compound, space group, method, result, lab value
Pd8In3Bi, #187, MACE-MPA-0 (machine-learned potential), elastic modulus C44 10.76 GPa; Poisson's ratio from the Hill-averaged bulk and shear moduli 0.413; longitudinal wave velocity of the polycrystalline aggregate 3.617 km/s; vt (polycrystal) 1.393 km/s; Debye temperature derived from elastic moduli 180.3 K, -
BAlAs2, #156, PET-OMat-S (machine-learned potential), elastic modulus C44 58.44 GPa; Poisson's ratio from the Hill-averaged bulk and shear moduli 0.201; Vickers hardness (empirical model) 9.201 GPa; longitudinal wave velocity of the polycrystalline aggregate 6.252 km/s; vt (polycrystal) 3.825 km/s; Debye temperature derived from elastic moduli 473.6 K, -
α-quartz SiO2, -, rigid-ion Morse (force field), elastic modulus C44 49.43 GPa; Poisson's ratio from the Hill-averaged bulk and shear moduli 0.106; longitudinal wave velocity of the polycrystalline aggregate 5.933 km/s; vt (polycrystal) 3.940 km/s; Debye temperature derived from elastic moduli 550.3 K, "C44 = 57.8 GPa (α (trigonal), single crystal, 298 K), Poisson's ratio = 0.08 (quartz, isotropic mean value for mineral), longitudinal speed of sound = 5900 m/s (quartz), transverse speed of sound = 4.09 km/s (295 K, Voigt-Reuss-Hill average of measured elastic constants), Debye temperature = 602 K (hexagonal, from elastic constants, from elastic data)"
TaTiAl6, #187, PET-MAD-S 1.6 (machine-learned potential), elastic modulus C44 46.56 GPa, -